The (103) surface of CuRh2O4 [I41/amd] was studied in r²SCAN, where its surface energy equals 1.48 J/m2.
Within r²SCAN, Cu3AlS4 [I-42m] is found to have a formation energy of -0.63 eV/atom.
PdAg2 [P-3m1] was studied in r²SCAN, where its calculated band gap equals 0.00 eV.
Li5Cu2Fe5O12 [C2] was studied in r²SCAN, where its density equals 4.76 g/cm³ and its cohesive energy equals 4.72 eV/atom.
ordered ZnTe0.5Se0.5 [R3m] was studied in HSE06, where its calculated band gap equals 1.55 eV. Experimentally, ZnTe0.5Se0.5 (alloy, F-43m) has a band gap of 2.3 eV.
Within r2SCAN+DMFT at 600 K with a fixed double counting, paramagnetic, Lu3Co11B4 [P6/mmm] is found to have a paramagnet's gap by DMFT of 0.0 eV, a largest instantaneous local moment along one axis by DMFT of 1.55 μB and a paramagnet's largest lasting local moment along one axis by DMFT of 0.78 μB.
CaCuP [P63/mmc] was studied in r²SCAN, where its volume equals 18.3 Å³/atom.
Na4CuO3 [Cc] (start: r²SCAN) was studied in spin-polarised G0W0@r2SCAN (with r2SCAN+U's spin-orbit coupling added), where its band gap by G0W0 from r2SCAN with spin-orbit coupling equals 2.94 eV and its splitting of the conduction edge between the spins by G0W0 from r2SCAN with spin-orbit coupling equals 0.20 eV.
Within r2SCAN+rVV10, the (01-18) surface of BaSrNBr [R-3m] is found to have a surface energy of 0.44 J/m2.
Mg7Al22O40 [Cm] was studied in diffusion Monte Carlo on cohesion (with LDA's fixed nodes), where its cohesive energy by diffusion Monte Carlo equals 6.11 eV per atom.
MoPt2-type VPt2 [Immm] was studied in r²SCAN, where its volume equals 14.6 Å³/atom. In experiments on it, the volume is 14.39 Å³/atom (diffraction).
Zr4C3N [R-3m] was studied in r²SCAN, where its density equals 6.70 g/cm³, its energy above competing phases equals 7 meV/atom, its cohesive energy equals 7.57 eV/atom and its states at Fermi level equals 0.14 per eV per atom.